{"compound": "intermetallic Hf₂CoCu", "space_group": "P4/mmm, tetragonal", "system": "neutral Hf antisite on the Co site, simulation box of 32 atoms", "method": "DFT-PBEsol", "average nearest-neighbor outward relaxation at the defect site [Å]": 0.115, "maximum host-atom displacement [Å]": 0.115}
{"compound": "VTaC2", "space_group": "P4/mmm", "system": "(110) surface, 6.5 Å film", "method": "DFT-PBE", "work function Φ [eV]": 3.76}
{"compound": "spinel CdIn2O4", "space_group": "Fd-3m", "method": "DFT-r2SCAN", "volume [Å³/atom]": 14.0, "experiment": "volume = 13.75 Å³/atom (diffraction)"}
{"compound": "NbWS₂TeSe", "system": "free-standing 2D crystal", "method": "DFT-PBEsol", "formation enthalpy [eV atom⁻¹]": -0.71}